First-principles data

zirconium chromium nitride (ZrCrN<sub>2</sub>) (R-3m) was studied in r²SCAN, where its total magnetic moment per atom equals 0.5 μ_B/atom.

Within MS2, AuGaSTe (Aem2) is found to have a theoretical energy gap of 0.0 eV.

Within r2SCAN+D3(BJ), S3 Se5 W4 (P3m1) (+2% equibiaxial strain in (0001), other strain components zero) is found to have a theoretical energy gap of 0.4 eV.

ZrTiSi2 (Pmc21) (-1.2% biaxial strain in the (001) plane) was studied in GGA-PBEsol, where its near-Fermi-level density of states (DOS, window half-width ≈ 0.2 eV) equals 0.295 states/eV per atom, its energy relative to the unstrained structure equals 4.265 meV per atom and its average in-plane normal stress (+ tensile, − compressive) equals -3.486 GPa.

Within GGA-PBEsol, As4 Cd1 In4 S1 (R3m) is found to have a ΔE<sub>f</sub> of -0.3 eV atom⁻¹.

ScHf2TaO8 (I-4) (+2% biaxial strain in the (001) plane) was studied in GGA-PBEsol (remark: doubtful), where its hole effective mass (harmonic mean over directions) equals 1.620 m_e.

Ge1 O8 Si2 Sn1 (P1) was studied in HSE06@PBE, where its theoretical energy gap equals 5.3 eV.

Within GGA-PBEsol, a sheet of SnVS2Se2 (on the lattice of SnHfS2Se2) is found to have a total magnetic moment per atom of 0.1 μ_B/atom.

the Nb-Ru compound NbRu (P4/mmm) (-1% uniaxial strain parallel to [110]) was studied in r²SCAN, where its near-Fermi-level density of states (DOS, window half-width ≈ 0.2 eV) equals 1.061 states/eV per atom and its average v<sub>F</sub> equals 5.008 10⁵ m/s.

As measured, Ti (P63/mmc) has a bulk modulus of 104 GPa (293 K). fcc titanium was studied in MEAM (force field), where its bulk modulus B<sub>0</sub> equals 109 GPa.

Within GGA-PBEsol, Pb1 S4 Si1 Zn1 (R3m) is found to have a near-Fermi-level density of states (DOS, window half-width ≈ 0.2 eV) of 0.258 states/eV per atom.

Experiment gives SbSI (Pnma) a smallest direct gap of 1.88 eV (paraelectric, along c, 298 K, E parallel to c, absorption edge). Within HSE06@PBE, antimony sulphoiodide (SbSI) (Pnma) is found to have a theoretical min. direct gap of 2.324 eV.

Within PET-MAD-S 1.6 (machine-learned potential), Au2 Ge1 La2 Pb1 (P3m1) is found to have a ΔE<sub>f</sub> of -0.8 eV atom⁻¹.

Within DFT-LDA, Ce1 O1 Se1 (F-43m) (remark: doubtful) is found to have a total (electronic + ionic) dielectric constant of 156.

As measured, unstrained SnSb (Fm-3m) has a volume of 28.79 Å³/atom (diffraction). Within GGA-PBE, rock-salt SnSb (Fm-3m) (-1% uniaxial strain along [111]) is found to have a volume of 29 Å3/atom.

β-Ge3N4 (P63/m) was studied in GGA-PBE, where its theoretical energy gap equals 1.7 eV.

Within DFT-LDA, indium metal (In) (R-3m) (remark: doubtful) is found to have a near-Fermi-level density of states (DOS, window half-width ≈ 0.4 eV) of 0.440 states/eV per atom.

Within GGA-PBE, zinc-blende SiGe is found to have a unit-cell edge length a of 5.612 Å, a ρ<sub>calc</sub> of 3.785 g cm⁻³ and an average nearest-neighbor distance ⟨d<sub>NN</sub>⟩ of 2.430 Å.

Within HSE, a 2D form of Mg2 O1 Se6 Sn1 (remark: doubtful) is found to have a conduction band minimum below the vacuum level of 4.3 eV.

Within r²SCAN, indium aluminum phosphide (In<sub>3</sub>AlP<sub>4</sub>) (P-43m) (+2.4% biaxial strain parallel to (001)) is found to have a lowest zone-centre optic mode frequency (negative when imaginary) of 71.64 cm⁻¹ and an average high-frequency dielectric constant of 9.111.

Experiment gives AuI (P42/ncm) a volume of 32.48 Å³/atom (diffraction). Within r2SCAN+D3(BJ), aurous iodide (AuI) (P4<sub>2</sub>/ncm) is found to have a volume of 32 Å3/atom.

Within GGA-PBEsol, Sc2GaIn3N6 (Cm) (-3% biaxial strain in the (100) plane) is found to have an energy relative to the unstrained structure of 24.00 meV per atom and an average in-plane normal stress (+ tensile, − compressive) of -10.73 GPa.

Within HSE06@PBE, BaMgS2 (R-3m) is found to have a theoretical energy gap of 2.9 eV.

Within GGA-PBEsol, chromium(III) nitride (CrN) (I4/mmm) (external pressure of 10 GPa) (remark: doubtful) is found to have a near-Fermi-level density of states (DOS, window half-width ≈ 0.4 eV) of 0.659 states/eV per atom.

Ge1 O4 Si1 (C2) was studied in GGA-PBE, where its unit-cell edge length a equals 9.042 Å, its lattice parameter b equals 5.043 Å, its lattice parameter c equals 9.068 Å, its ρ<sub>calc</sub> equals 2.861 g cm⁻³, its average nearest-neighbor distance ⟨d<sub>NN</sub>⟩ equals 1.678 Å and its β angle of the conventional unit cell equals 112.4 °.

C1 N3 Ti4 (C2/m) (+0.8% uniaxial strain parallel to [100]) was studied in GFN1-xTB (tight binding), where its volume equals 9 Å3/atom.

Within EAM (force field), the Co-Ag compound CoAg (P-6m2) is found to have a bulk modulus B<sub>0</sub> of 143 GPa.

Within GGA-PBE, Ge1 O8 Si3 (Immm) (+1.5% [010]/[001] shear strain) is found to have a hole effective mass (harmonic mean over directions) of 1.327 m_e, an energy relative to the unstrained structure of 0.546 meV per atom and a τ of 1.363 GPa.

When CsCl (Fm-3m) is measured, the volume is 43.24 Å³/atom (diffraction). rock-salt caesium chloride (Fm-3m) was studied in CHGNet 0.3.0 (machine-learned potential), where its volume equals 45 Å3/atom.

As1 Ga3 N1 P1 (P3m1) was studied in PET-OMAD-S (machine-learned potential), where its C<sub>44</sub> equals 39.05 GPa.

platinum palladium nickel silicide (PtPdNi<sub>2</sub>Si<sub>4</sub>) (Pm) was studied in r²SCAN (remark: doubtful: it includes the strain energy of another functional's geometry), where its ΔE<sub>f</sub> equals -0.5 eV atom⁻¹.

Within GGA-PBE, scandium orthotantalate (ScTaO<sub>4</sub>) (Cmmm) is found to have a bulk modulus B<sub>0</sub> of 191 GPa.